Computed values

Hf2TaGeO8 (Pmm2, #25) by MS2 → density of electronic states g(E) within roughly 0.4 eV on either side of the Fermi level 0.173 states/eV per atom
Pb2LaNbO6 (Pmm2) by DFT-r2SCAN → calculated minimum direct band gap 2.310 eV
GaY2BN4 (P3m1, #156) by SCAN → hole effective mass mh* harmonically averaged over directions 1.830 mₑ
AlTlNP (P3m1, #156) by rev-vdW-DF2 → ΔEf -0.23 eV/atom
ordered CdS0.5Se0.25Te0.25 (Pmm2, #25), at 4.5 GPa by rev-vdW-DF2 → density of electronic states g(E) within roughly 0.2 eV on either side of the Fermi level 0.172 states/eV per atom
LiNbO3-type MnTiO3 by DFT-r2SCAN → a-axis lattice constant 5.176 Å, unit-cell edge length c 13.81 Å, density 4.690 g/cc, mean nearest-neighbour distance 1.916 Å, minimum first-shell distance around Mn 2.094 Å, maximum first-shell Mn–neighbour separation r_max 2.245 Å; vs observed: a = 5.205, c = 13.699 Å (II, 298 K), density 4.68 g/cm³ (LiNbO3 structure (MnTiO3-II))
alpha-FeSi2 by RPBE → lowest zone-centre optic mode frequency (negative when imaginary) 222.4 cm^-1
SrCr2Nb2O9 (Cmc2_1, #36) by PBE+U → ΔEf -2.79 eV/atom
rock-salt TiN by DFT-r2SCAN (remark: without LO-TO splitting) → highest phonon wavenumber at q = 0 (without LO–TO splitting) 520 cm^-1
CuS (P4_2/mmc, #131), at 5 GPa by DFT (LDA) → density of electronic states g(E) within roughly 0.2 eV on either side of the Fermi level 0.345 states/eV per atom, average Fermi velocity 6.924 10⁵ m/s
cubic Mg2Sn by DFT-PBEsol → atomic volume 25.5 A^3/atom; vs observed: volume 25.73 Å³/atom (diffraction)
ordered SrHf0.5Zr0.5O3 (Pmm2, #25) by DFT-PBE (remark: doubtful: it includes the strain energy of another functional's geometry) → ΔEf -3.33 eV/atom
L10 MgIn, +1% biaxial strain in the (110) plane by AM05 → atomic volume 23.1 A^3/atom; vs observed: unstrained MgIn (P4/mmm): volume 23.03 Å³/atom (diffraction)
ordered In0.25Ga0.75Se0.5S0.5 (P3m1, #156) by PBE+D3(BJ) (remark: without LO-TO splitting) → highest phonon wavenumber at q = 0 (without LO–TO splitting) 320 cm^-1
In2GaAlS6 (P-6m2) by DFT (LDA) (remark: doubtful: the gap is so narrow that the bands may be crossed or inverted) → calculated minimum direct band gap 0.197 eV
ScIn2BN4 (P3m1, #156) by PBEsol0 → calculated minimum direct band gap 2.270 eV